Calculated properties

| formula | symmetry | functional | volume [Å3/atom] | experiment |
|---|---|---|---|---|
| LuThCo8B2 | Cmmm | DFT-r2SCAN | 12 | - |
| PbFCl-type CaBrF | P4/nmm | DFT-r2SCAN | 21 | - |
| LiAg3SeS | P-6m2 | DFT-r2SCAN | 21 | - |
| Cs3W2F9 | R3m | r²SCAN+U | 20 | - |
| Ti3Fe2Sb2 | R3m | DFT-r2SCAN | 16 | - |
| ScCoGa5 | P4/mmm | DFT-r2SCAN | 16 | - |
| Ta2O3 | R-3 | DFT-r2SCAN | 14 | - |
| CrVO3 | R-3 | r²SCAN+U | 10 | - |
| Mg5N2TeCl2 | I4/mmm | r²SCAN+rVV10 | 18 | - |
| Ba2LuO3F | P4/nmm | HSEsol | 18 | - |
| Cu8In2S9 | P-3m1 | DFT-r2SCAN | 19 | - |
| Ca2ZnGe3 | P6/mmm | DFT-r2SCAN | 22 | - |
| SrGe2 | I41/amd | DFT-r2SCAN | 25 | SrGe2 (P-3m1): volume = 25.11 Å³/atom (diffraction) |
| CaMn3Fe3P4 | P-6m2 | DFT-r2SCAN | 13 | - |
| Heusler LaAu2In | Fm-3m | DFT-r2SCAN | 23 | - |
| InPO4·H2O | P-1 | r²SCAN+rVV10 | 10 | volume = 10.28 Å³/atom (diffraction) |
| AuGaO2 | P63/mmc | DFT-HSE06 | 12 | - |
| BaCaMn2O6 | P-62c | DFT-r2SCAN | 12 | - |
| Na2La3PS4 | R-3m | DFT-r2SCAN | 27 | - |
| CaO2 | P21/c | DFT-r2SCAN | 12 | - |
| Rb5Ni2Pd3F15 | P63/mmc | r²SCAN+U | 15 | - |
| CuCr2O4(SO4)2 | P21/c | DFT-r2SCAN | 11 | - |
| SmRhSe | F-43m | DFT-PBE | 22 | - |
| Cs18Cu7O8Te5 | P1 | DFT-r2SCAN | 37 | - |
| Cr2N | P-31m | DFT-r2SCAN | 10 | volume = 9.97 Å³/atom (diffraction) |
| La2CuAlO5 | P-6m2 | DFT-PBE | 16 | - |
| GdRh5H3 | P31m | DFT-r2SCAN | 12 | - |
| Sr2HgO3 | Amm2 | DFT-r2SCAN | 18 | - |
| RhIrIn2 | P4/mmm | DFT-PBE | 17 | - |
| TlF | Pbcm | DFT-PBE | 26 | volume = 21.68 Å³/atom (diffraction) |
| Na2CuAlAs2 | P-4m2 | DFT-r2SCAN | 19 | - |
| K2Ag4Cr3O12 | P1 | DFT-PBEsol | 16 | - |